{"formula": "InGa3", "sg": "I4/mmm, tetragonal", "case": "(100)-oriented surface, 10.2-Å-thick slab", "xc": "DFT-PBEsol", "theoretical band gap E_g [eV]": 0.00}
{"formula": "RbCaF3 (rubidium calcium trifluoride)", "sg": "P4/mbm, tetragonal", "xc": "GW (G0W0 from PBEsol)", "theoretical band gap E_g [eV]": 9.95, "measured": "RbCaF3 (Pm-3m): band gap = 10.9 eV"}
{"formula": "HfLiAu3Hg", "sg": "Cm", "xc": "HISS", "theoretical band gap E_g [eV]": 0.00}
{"formula": "Ni6Mn5Fe", "sg": "C2/m, monoclinic", "xc": "HSEsol", "theoretical band gap E_g [eV]": 0.00}
{"formula": "Hf2Pt2InSb", "sg": "I-42d, tetragonal", "case": "(110)-oriented surface, 6.7-Å-thick slab", "xc": "HSEsol", "theoretical band gap E_g [eV]": 0.00}
{"formula": "Sr2CaAu", "sg": "Pnma", "case": "(010) surface, 5.2 Å film", "xc": "DFT-HSE06", "theoretical band gap E_g [eV]": 0.00}
{"formula": "Hf4GeC2P", "sg": "P-6m2", "xc": "DFT-r2SCAN", "theoretical band gap E_g [eV]": 0.00}
{"formula": "Pb4SnS5", "sg": "I4/m, tetragonal", "case": "(100)-oriented surface, 18.6-Å-thick slab", "xc": "HISS+SOC", "remark": "doubtful: the cells may differ in a second way, such as a distortion that only some of them made, so their differences needn't come from the stated change", "theoretical band gap E_g [eV]": 1.37, "measured": "bulk Pb0.8Sn0.2S (alloy, Pnma): band gap = 1.22 eV (295 K, diffuse reflectance)"}
{"formula": "SnSiO3", "sg": "Cmcm, orthorhombic", "xc": "PBEsol+D3(BJ)", "theoretical band gap E_g [eV]": 0.18}
{"formula": "Al2BP2As", "sg": "I-4m2, tetragonal", "xc": "DFT-PBEsol", "theoretical band gap E_g [eV]": 0.56}
{"formula": "La4Zn3Ga", "sg": "R-3m, rhombohedral", "case": "(11-20)-oriented surface, 10.4-Å-thick slab", "xc": "HISS", "theoretical band gap E_g [eV]": 0.00}
{"formula": "RbNiInCl6", "sg": "P312, trigonal", "case": "(11-20)-oriented surface, 6.3-Å-thick slab", "xc": "DFT-HSE06", "theoretical band gap E_g [eV]": 3.96}
{"formula": "NiSn3", "sg": "P63/m, hexagonal", "case": "(0001)-oriented surface, 4.0-Å-thick slab", "xc": "DFT-HSE06", "theoretical band gap E_g [eV]": 0.00}
{"formula": "Sr3Zn6Ga3PbGe2", "sg": "Fmm2", "xc": "MS-PBEl", "theoretical band gap E_g [eV]": 0.00}
{"formula": "Pb3SnS3Se", "sg": "R3m", "case": "(11-20) surface, 4.2 Å film", "xc": "HISS+SOC", "theoretical band gap E_g [eV]": 1.99}
{"formula": "Nb2SiC", "sg": "P63/mmc, hexagonal", "xc": "DFT-r2SCAN", "theoretical band gap E_g [eV]": 0.00}
{"formula": "CdO (cadmium monoxide)", "case": "thin (10-10)-oriented layer, thickness ~13 Å, Te replacing the outermost O atoms", "xc": "DFT-r2SCAN", "theoretical band gap E_g [eV]": 0.00}
{"formula": "Sc5AsTe5", "sg": "C2/m, monoclinic", "case": "(100)-oriented surface, 18.1-Å-thick slab", "xc": "DFT-HSE06", "theoretical band gap E_g [eV]": 0.00}
{"formula": "Ni4Au2CuAg2", "sg": "C2/m, monoclinic", "xc": "DFT-HSE06", "theoretical band gap E_g [eV]": 0.00}
{"formula": "Mg4In5Ga", "sg": "P-1", "case": "(100) surface, 10.2 Å film", "xc": "DFT-PBEsol", "theoretical band gap E_g [eV]": 0.00}
{"formula": "Rb2TiBr4I2", "sg": "C2/m, monoclinic", "case": "(001)-oriented surface, 12.4-Å-thick slab", "xc": "DFT-HSE06", "theoretical band gap E_g [eV]": 2.39}
{"formula": "SrNiAl2", "sg": "R-3m, rhombohedral", "case": "(11-20)-oriented surface, 6.3-Å-thick slab", "xc": "DFT-HSE06", "theoretical band gap E_g [eV]": 0.00}
{"formula": "HfRuSi", "sg": "Pnma", "case": "(010) surface, 4.0 Å film", "xc": "DFT-HSE06", "theoretical band gap E_g [eV]": 0.00}
{"formula": "Zr2TiSi2", "sg": "P4/mbm, tetragonal", "case": "(100)-oriented surface, 13.6-Å-thick slab", "xc": "DFT-HSE06", "theoretical band gap E_g [eV]": 0.00}
{"formula": "MoCr8", "case": "thin (101)-oriented layer, slab thickness ca. 8 Å, Miller indices {310} in the underlying cubic lattice, Fe substitution at the outermost Cr positions", "xc": "DFT-PBEsol", "theoretical band gap E_g [eV]": 0.00}
{"formula": "Ta5RhPt4", "sg": "P4/mmm, tetragonal", "case": "(101)-oriented surface, 8.3-Å-thick slab", "xc": "DFT-PBEsol", "theoretical band gap E_g [eV]": 0.00}
{"formula": "CuGe", "sg": "P63/mmc", "case": "(11-20) surface, 11.3 Å film", "xc": "DFT-r2SCAN", "theoretical band gap E_g [eV]": 0.00}
{"formula": "CaMgPt2Al", "sg": "I-4m2", "case": "(100) surface, 12.3 Å film", "xc": "DFT-PBEsol", "theoretical band gap E_g [eV]": 0.00}
{"formula": "Na2UI6", "sg": "R-3, rhombohedral", "case": "atomically thin sheet, layer count 2", "xc": "rVV10", "remark": "doubtful", "theoretical band gap E_g [eV]": 0.47}
{"formula": "Nb3TeCl7", "sg": "P-3m1, trigonal", "case": "atomically thin sheet, thickness 1 layer", "xc": "HISS", "theoretical band gap E_g [eV]": 2.08}
{"formula": "CsKS", "sg": "Pnma, orthorhombic", "xc": "WC", "theoretical band gap E_g [eV]": 2.39}
{"formula": "Nb3VRh4In2", "sg": "Amm2, orthorhombic", "xc": "DFT-HSE06", "theoretical band gap E_g [eV]": 0.00}